Q: What does DFT-HSE06 give for Ca(OH)Br (calcium hydroxide bromide) [C2/m]?
A: The calculated least direct gap is 5.96 eV and the calculated band gap with spin-orbit coupling is 5.89 eV.

Q: What does DFT-r2SCAN give for RhIr7 [Fm-3m]?
A: The interband ε2 (3 eV) is 17 and the interband ε2 (5 eV) is 5.8.

Q: What does r2SCAN+rVV10 give for Ba3Ag4Bi4 [Immm]?
A: The plasma frequency is 2.07 eV, the rms Fermi velocity is 5.61 ×10⁵ m/s, the resistivity times mean free path is 67.8 ×10⁻¹⁶ Ω m², the lowest plasma frequency is 0.66 eV, the highest plasma frequency is 2.66 eV and the resistivity times mean free path along best axis is 44.3 ×10⁻¹⁶ Ω m².

Task: estimate the r2SCAN+rVV10 result for SnBr4·5H2O [C2/c].
Answer: volume 13.4 Å³ per atom
In the lab, it shows a volume of 13.80 Å³/atom (100 K, diffraction).

Q: What does DFT-r2SCAN give for Hf3Au2Ga4 [C2/m]?
A: The formation energy is -0.50 eV per atom.

Q: What does r2SCAN+rVV10 give for CsTcHCl6 [Cm]?
A: The electrons per atom (filled shells, Cl 3p) is 5.4 and the band centre from the valence band top (filled shells, Cl 3p) is -2.29 eV.

Q: What does DFT-r2SCAN give for BaSnPoO6 [P312]?
A: The r2SCAN gap without the coupling is 2.10 eV.

Task: estimate the r2SCAN+rVV10 result for C7H7BO3 [Cc].
Answer: nearest neighbours (H–O) 0.98 Å, nearest neighbours (C–H) 1.08 Å, nearest neighbours (C–O) 1.23 Å, nearest neighbours (B–O) 1.36 Å and nearest neighbours (C–C) 1.38 Å

Q: What does r2SCAN+U give for Mg2ZnNpO6 [R3]?
A: The formation energy is -2.69 eV per atom.

Task: estimate the DFT-HSE06 result for ordered SrTe0.5Se0.5 [P4/mmm].
Answer: calculated least direct gap 2.66 eV, calculated band gap with spin-orbit coupling 2.41 eV and calculated least direct gap with spin-orbit coupling 2.41 eV

Q: What does r2SCAN+rVV10 give for SrLa3As4 [P2/c]?
A: The resistivity times mean free path along worst axis is 26.6 ×10⁻¹⁶ Ω m².

Q: What does r2SCAN shifted to the HSE06 gap give for LiGeVO5 [P21/m]?
A: The refractive index at 589 nm (at 13° from a) is 1.93, the refractive index at 589 nm (along b) is 2.01 and the refractive index at 589 nm (at 18° from c) is 2.06.